{"compound": "Ru2PtCu2Al3", "space_group": "Cmm2", "method": "GGA-PBEsol", "remark": "without LO-TO splitting", "highest Γ-point phonon frequency [cm-1]": 425}
{"compound": "CrB-type ZrSi", "method": "r²SCAN", "remark": "without LO-TO splitting", "highest Γ-point phonon frequency [cm-1]": 400}
{"compound": "Sn7C3", "space_group": "Imm2", "method": "GGA-PBEsol", "mean atomic volume [Å³ per atom]": 22.1}
{"compound": "Ag2 Ca1 S2", "space_group": "No. 164", "method": "GGA-PBEsol", "Debye temperature derived from elastic moduli [K]": 292.4}
{"compound": "Au1 C1 Mn1 Sc2", "space_group": "No. 123", "system": "at 4 GPa", "method": "MACE-MPA-0 (machine-learned potential)", "remark": "not the ground state", "mean atomic volume [Å³ per atom]": 14.9}
{"compound": "Al7 As4 P2 Sb1", "space_group": "No. 160", "method": "vdW-DF-cx", "mh* (harmonic average over directions) [mₑ]": 0.298}
{"compound": "Ba1 F6 K1 La1", "space_group": "No. 143", "method": "r²SCAN", "remark": "doubtful", "compression modulus [GPa]": 63}
{"compound": "InAl2GaAsSb3", "space_group": "Pm", "method": "r²SCAN", "mean atomic volume [Å³ per atom]": 28.9}
{"compound": "r-BN", "space_group": "R3m", "system": "at 4.5 GPa", "measured": "BN (F-43m) at ambient pressure: volume 5.91 Å³/atom (diffraction)", "method": "r2SCAN+rVV10", "mean atomic volume [Å³ per atom]": 8.1}
{"compound": "In", "space_group": "No. 223", "measured": "In (I4/mmm): volume 26.02 Å³/atom (diffraction)", "method": "GGA-PBEsol", "mean atomic volume [Å³ per atom]": 25.7}
{"compound": "Mg2Y2ZnAu3", "space_group": "I4mm", "method": "HSE12s", "theoretical band gap [eV]": 0.00}
{"compound": "ordered Mg0.25Zn0.75S0.5Te0.5", "space_group": "No. 160", "method": "LDA", "remark": "doubtful: it includes the strain energy of another functional's geometry", "formation energy from the elements [eV/atom]": -0.64}
{"compound": "BaZrF6", "space_group": "Cmme", "system": "-1.5% biaxial strain in the (001) plane", "method": "HSE06", "longest Zr–neighbour distance in the first coordination sphere [Å]": 2.211, "strain component in the direction normal to (001) [%]": 1.900}
{"compound": "Cu1 Ge2 Si1 Sr1", "space_group": "No. 107", "method": "GGA-PBEsol", "electrical resistivity at 300 K [μΩ-cm]": 13.8}
{"compound": "As1 N6 P1 Zn4", "space_group": "No. 8", "method": "r²SCAN", "average electronic part of the relative permittivity": 5.354, "polarization-averaged long-wavelength refractive index": 2.314}
{"compound": "Ga3 In2 S2", "space_group": "No. 166", "method": "GGA-PBEsol", "formation energy from the elements [eV/atom]": -0.06}
{"compound": "Ru6ZnSi", "space_group": "P4/mmm", "system": "on the lattice of Fe6ZnSi", "method": "rMS-RPBEl", "electronic density of states near the Fermi level (within about 0.2 eV) [states/eV per atom]": 0.898}
{"compound": "Hf1 Ir1 Nb1 Ti1", "space_group": "No. 216", "method": "HISS", "theoretical band gap [eV]": 0.00}
{"compound": "Hf1 Se1 Te1", "space_group": "No. 156", "system": "+3% biaxial strain in the (0001) plane, other dimensions held", "method": "LDA", "theoretical band gap [eV]": 0.00}
{"compound": "ordered Nb0.5Ta0.5WSi", "space_group": "No. 42", "system": "on the lattice of HfTaW2Si2", "method": "r²SCAN", "⟨dNN⟩ [Å]": 2.583, "average distance from the Nb site to its 15 nearest neighbors [Å]": 2.990}
{"compound": "Al8 Y1 Zr3", "space_group": "No. 156", "method": "r²SCAN", "a-axis length [Å]": 5.325, "length of lattice vector c [Å]": 8.894, "density [g cm⁻³]": 4.397, "⟨dNN⟩ [Å]": 2.793}
{"compound": "skippenite (Bi2Se2Te)", "space_group": "No. 166", "system": "at 3 GPa", "measured": "Bi2Se2Te (alloy, R-3m) at ambient pressure: band gap 0.25 eV (ARPES at 10-80 K)", "method": "HSE06+D3(BJ)", "theoretical direct gap Eg,dir [eV]": 0.941}
{"compound": "TaCr2", "space_group": "Fd-3m", "measured": "TaCr2 (P63/mmc): volume 14.11 Å³/atom (diffraction)", "method": "SCAN+rVV10", "mean atomic volume [Å³ per atom]": 13.3}
{"compound": "Mg5 Pd1", "space_group": "No. 123", "method": "MACE-MPA-0 (machine-learned potential)", "elastic stiffness coefficient c44 [GPa]": 33.73, "VRH Poisson's ratio": 0.323, "polycrystalline longitudinal sound velocity [km s⁻¹]": 4.727, "transverse elastic wave velocity in the polycrystal [km s⁻¹]": 2.417, "Debye temperature derived from elastic moduli [K]": 294.4}